- BaPtCu (#187), fixed BaPtZn cell: DFT-PBEsol electronic density of states near the Fermi level (within about 0.2 eV) 0.402 states/eV per atom, mean Fermi speed 5.897 10⁵ m/s, polarization-averaged intraband plasma energy 3.894 eV, ħω_p,ab 4.380 eV, ω_p ∥ c 2.668 eV, ρ × λ (directional average) 19.84 10⁻¹⁶ Ω m²
- RbIn2TlSe4 (P-6m2), +1% biaxial strain in the (10-10) plane: DFT (r2SCAN) cell length c 15.79 angstrom, density ρ 6.118 g cm⁻³, mean distance to the closest neighbouring atom 2.927 angstrom, minimum first-shell distance around Se 2.774 angstrom, longest Se bond length in the first coordination shell 2.811 angstrom, lattice strain perpendicular to the (101̄0) planes -0.796 %
- Cs₂CdSe₂ (#72): DFT (r2SCAN) V/N 39 A^3/atom
- SrBi2Ga2O7 (R32): DFT-PBEsol (remark: without LO-TO splitting) highest optical phonon frequency at Γ 811 1/cm
- CuSiPS (#160): PET-OMAD-S (machine-learned potential) bulk elastic modulus 97 GPa
- MgCdHgSe₃ (#8): DFT (LDA) calculated minimum direct energy gap 0.487 eV
- KSr₂O₆I (#148): MN15 calculated bandgap energy 6.5 eV
- GaBAsSb (#156): PET-MAD-S 1.6 (machine-learned potential) lowest optical-branch frequency at the BZ center (negative for an imaginary mode) 35.02 1/cm
- Pd₂B (#12): PET-OMat-S (machine-learned potential) V/N 12 A^3/atom; vs experiment: Pd2B (Pnnm): volume 12.47 Å³/atom (diffraction)
- ordered Hf₀.₅Zr₁.₅Zn (#99): DFT (r2SCAN) density ρ 7.990 g cm⁻³, mean distance to the closest neighbouring atom 2.911 angstrom, unit cell dimension a 3.273 angstrom, cell length c 11.31 angstrom, average distance from the Zn site to its 12 nearest neighbors 3.034 angstrom
- Ta₂MoAsP₂ (#38): r2SCAN+SOC V/N 16 A^3/atom
- Cs₂PbZn₂Se₃S (#8): DFT-PBEsol V/N 29 A^3/atom
- RuAsTe (#14), +1.8% [100]/[010] shear strain: hybrid DFT (HSE06) lowest optical-branch frequency at the BZ center (negative for an imaginary mode) 103.6 1/cm
- Sn₃Si₃GeC₃ (#8): hybrid DFT (HSE06) formation energy 0.5 eV per atom
- TiSn₃Se₈ (#10), +3.6% uniaxial deformation along [100]: HSEsol calculated bandgap energy 0.0 eV
- La₂SbSe (#166): PET-OMAD-S (machine-learned potential) isotropic shear modulus μ (Hill approximation) 26.57 GPa, aggregate Young's modulus Y (VRH) 69.73 GPa, elastic stiffness coefficient c11 95.18 GPa, elastic stiffness coefficient c12 40.80 GPa, elastic stiffness coefficient c13 51.17 GPa, elastic stiffness coefficient c33 80.81 GPa